Calculated properties

ScN (P63/mmc), started as NiAs type by PET-OMAD-S (machine-learned potential) → incompressibility 192 GPa; vs experimental value: ScN (Fm-3m): bulk modulus 221 GPa (powder, synchrotron XRD in a diamond anvil cell to 53.9 GPa)
ZnVCrO4 (Imma) by PET-OMat-S (machine-learned potential) → Hill shear modulus 69.38 GPa, E_Hill 182.7 GPa
IrFe (R-3m, rhombohedral) by SevenNet-0 (machine-learned potential) → volume per atom 13 Å³ per atom
MgSnO2 (P2_1/m, monoclinic), +0.5% uniaxial strain parallel to [010] by DFT-PBEsol → calculated Eg^dir 2.319 eV
La2RuVO6 (P4/mmm, tetragonal) by WC (remark: doubtful) → mean density of states in a window of roughly ±0.2 eV centred on EF 0.489 states/eV per atom, maximum local spin moment 1.253 μ_B
Sn5Si6 (C2/c, monoclinic), pressure: 8 GPa by TPSS → volume per atom 20 Å³ per atom
ordered In0.75Ga0.25N (P3m1, trigonal) by PBEsol+D3(BJ) → volume per atom 14 Å³ per atom
Y2SiGeO7 (Cm), -1% uniaxial strain along [010] by DFT-PBEsol → volume per atom 13 Å³ per atom
NaBiO3 (R3c, rhombohedral), initial symmetry R3c by LAK → me* 0.66 m0
Fe7Co4Ni3 (P4/mmm, tetragonal), -0.75% uniaxial strain parallel to [001] by EAM (force field) → strain-induced change in total energy 0.102 meV atom⁻¹, longitudinal stress in uniaxial tension (+) or compression (−) -0.380 GPa
Mg2SnSiN4 (I-4), -2% biaxial strain in the (001) plane by PET-OMAD-S (machine-learned potential) → volume per atom 12 Å³ per atom
CdGa2O4 (R3m, rhombohedral), +3% [1-100]/[0001] shear strain by MACE-MPA-0 (machine-learned potential) → strain-induced change in total energy 0.879 meV atom⁻¹, shearing stress 0.756 GPa
FeB-type TiB, -2% biaxial strain parallel to (001) by PET-MAD-S 1.6 (machine-learned potential) → strain-induced change in total energy 11.48 meV atom⁻¹, direction-averaged in-plane stress σip (positive for tension) -8.943 GPa
TiZr2S6, two-dimensional structure, uniaxial strain εyy = +2.4%, y in-plane and ⊥ shortest lattice vector by HSE03 → calculated Eg^dir 1.296 eV
half-Heusler TiPtGe, +0.8% uniaxial strain parallel to [001] by DFT-PBEsol → strain-induced change in total energy 0.330 meV atom⁻¹, longitudinal stress in uniaxial tension (+) or compression (−) 0.914 GPa
CoNi2B3 (Cmcm, orthorhombic) by PET-OMat-S (machine-learned potential) (remark: without LO-TO splitting) → highest-frequency Γ mode without LO–TO splitting 755 cm-1